Simulation summary

r²SCAN+rVV10 predicts that Lu2NiCO2 (space group #71) has a heat of formation of -2.14 eV atom⁻¹.

PBEsol predicts that LaNiPdAl5 (space group #44) has a mass density of 5.19 g/cc and a density of states at the Fermi level of 0.33 per eV per atom.

HSE06+D3 gives CuAlBr4 (space group P-42c) a calculated Eg (direct) of 4.17 eV, a mass density of 4.12 g/cc and a ΔE vs. competing phases of -13 meV/atom. Experiment gives it an optical gap of 4.39 eV (powder, diffuse reflectance onset).

HSE06 gives Cs2YInH6 (space group #225) a heat of formation of -0.14 eV atom⁻¹.

PBE gives BaPdH3 (space group Pm-3m) a magnetization M of 0.00 μ_B/atom.

r²SCAN+rVV10 predicts that TaNbO4Cl2 (space group #11) has a heat of formation of -2.60 eV atom⁻¹.

r²SCAN+rVV10 predicts that Na2AgVSe4 (space group #7) has a calculated energy band gap of 0.50 eV.

r²SCAN+rVV10, harmonic predicts that OsSb2Te (space group P21/c) (element: Sb) has a square root of the one-axis MSD of antimony atoms at 298 K from vdW-corrected r²SCAN of 0.069 Å.

r2SCAN predicts that SrIn8 (space group #139) has a heat of formation of -0.18 eV atom⁻¹.

anisotropic Eliashberg theory in PBEsol predicts that CrB-type HfAl has a superconducting critical temperature Tc (anisotropic Migdal–Eliashberg) of 0.6 K.

r2SCAN predicts that PdH (space group #216) has a mass density of 9.59 g/cc, an atomization energy per atom of 3.33 eV atom⁻¹ and a density of states at the Fermi level of 0.22 per eV per atom. When PdH (Fm-3m) is measured, the cohesive energy is 3.29 eV per atom.

HSE06 predicts that KLi2Sb (space group #59) has a calculated energy band gap of 1.48 eV.